First-principles data

BiSbTe2Br2 (Pm) by HSE06+D3 → volume 34.5 Å³ per atom
Ga2S2Te (Cc), [100] axis strained uniaxially by +1.5% by GGA-PBEsol → volume 25.4 Å³ per atom
palladium(IV) fluoride (I4_1md) by r2SCAN+SOC → volume 12.6 Å³ per atom; vs experiment: PdF4 (Fdd2): volume 12.57 Å³/atom (diffraction)
MnCoAl (P4/nmm) by r²SCAN → volume 11.4 Å³ per atom
La6Sb2Bi3As (C2) by HSE → volume 34.7 Å³ per atom
Al5N2P3 (R3m), [11-20] axis strained uniaxially by -0.8% by HSE → volume 16.0 Å³ per atom
copper(I) tetracyanoborate (P-43m) by r2SCAN+D4 → volume 15.5 Å³ per atom
thiogallate-type cadmium aluminum selenide by GGA-PBEsol → volume 25.2 Å³ per atom; vs experiment: volume 25.20 Å³/atom (diffraction)